Computed values

When PbLaAl$_{2}$O$_{6}$ [No. 155] is calculated with PET-OMat-S (machine-learned potential) (remark: without LO-TO splitting), the highest optical phonon frequency at Γ is 699 cm^-1. We ran PBE on neodymium oxyselenide (Nd$_{2}$O$_{2}$Se) [No. 164] and found that its mean atomic volume is 19.3 Å^3/atom. When Nd2O2Se (P-3m1) is measured, the volume is 19.12 Å³/atom (diffraction). When OsCo [No. 221] (with the lattice vectors of FeCo) is calculated with PBEsol, the mean nearest-neighbor separation is 2.424 Å and the ⟨d⟩ from the Os site to its 8 NNs is 2.424 Å. When Ba$_{2}$TiSnO$_{6}$ [No. 123] ((001)-plane biaxial strain: -1.5%) is calculated with PET-OMat-S (machine-learned potential), the strain energy is 5.894 meV atom⁻¹ and the mean in-plane stress σ$_{∥}$ (positive = tensile) is -4.679 GPa. When elemental tantalum (Ta) [No. 229] is calculated with r2SCAN+rVV10, the mean atomic volume is 18.0 Å^3/atom. When it is measured, the volume is 18.01 Å³/atom (diffraction). When LiFeTiO$_{4}$ [No. 74] is calculated with r2SCAN, the maximum site-projected spin moment is 4.090 Bohr magnetons. We ran PBEsol on beta-trisilicon tetranitride [No. 176] ((0001)-plane biaxial strain: +0.8%) and found that its static k value is 8.2. When unstrained Si3N4 (β, P63/m) is measured, the static permittivity is 7.9 (ceramic, 298 K). We ran LDA on ordered Sn$_{0.125}$Si$_{0.875}$ [No. 25] and found that its bulk modulus is 88 GPa.